Simulation summary

BiNaO2 (space group C2/c) / PET-OMAD-S (machine-learned potential) / atomic volume: 15.2 A^3/atom; vs measured: volume 15.60 Å³/atom (diffraction)
Nb2TiCN2 (space group Cm) / TM / atomic volume: 10.7 A^3/atom
Al4GeSb2Te (space group I-42m) / MS0 / atomic volume: 28.3 A^3/atom
BiSb3Se2Te4 (space group R3m) / rVV10 / atomic volume: 32.6 A^3/atom
CuLaOS (space group P4/nmm), 5 GPa / r2SCAN / atomic volume: 16.1 A^3/atom; vs measured: CuLaOS (P4/nmm) at ambient pressure: volume 17.00 Å³/atom (diffraction)
Ni2CoFe (space group P4/mmm), (001)-plane biaxial strain: -2% / PBEsol / atomic volume: 10.4 A^3/atom
ordered Mg0.25Zn0.75S (space group P-43m) / PBEsol / atomic volume: 20.0 A^3/atom
ZnRuTi2 (space group P4/mmm), under uniaxial strain of -1% in the [001] direction / rev-vdW-DF2 / atomic volume: 14.7 A^3/atom